Calculated properties

1. intermetallic Mg3Ir2PdIn3 (P-62m, #189): r²SCAN+SOC density of electronic states g(E) within roughly 0.2 eV on either side of the Fermi level 0.404 states/eV per atom
2. Ti2Se (titanium selenide) (P6_3/mmc, #194), under biaxial strain of -3.6% in the (0001) plane: LAK density of electronic states g(E) within roughly 0.2 eV on either side of the Fermi level 0.514 states/eV per atom, energy difference ΔE with respect to the unstrained lattice 28.08 meV/atom, ⟨σ_∥⟩ (tension positive) -7.907 GPa
3. TiWCAs (P-6m2, #187): HSE06 hybrid DFT density of electronic states g(E) within roughly 0.2 eV on either side of the Fermi level 0.312 states/eV per atom
4. Sr2Cr3As2O2 (I-4m2, #119), pressure: 12 GPa: mBEEF density of electronic states g(E) within roughly 0.2 eV on either side of the Fermi level 0.222 states/eV per atom, spin polarization ratio near the Fermi energy 0.73 %, max. atomic spin moment m_s 3.371 Bohr magnetons [measured: Sr2Cr3As2O2 (I4/mmm) at ambient pressure: ordered moment 2.19 μB (for Cr, 4 K, neutron powder diffraction)]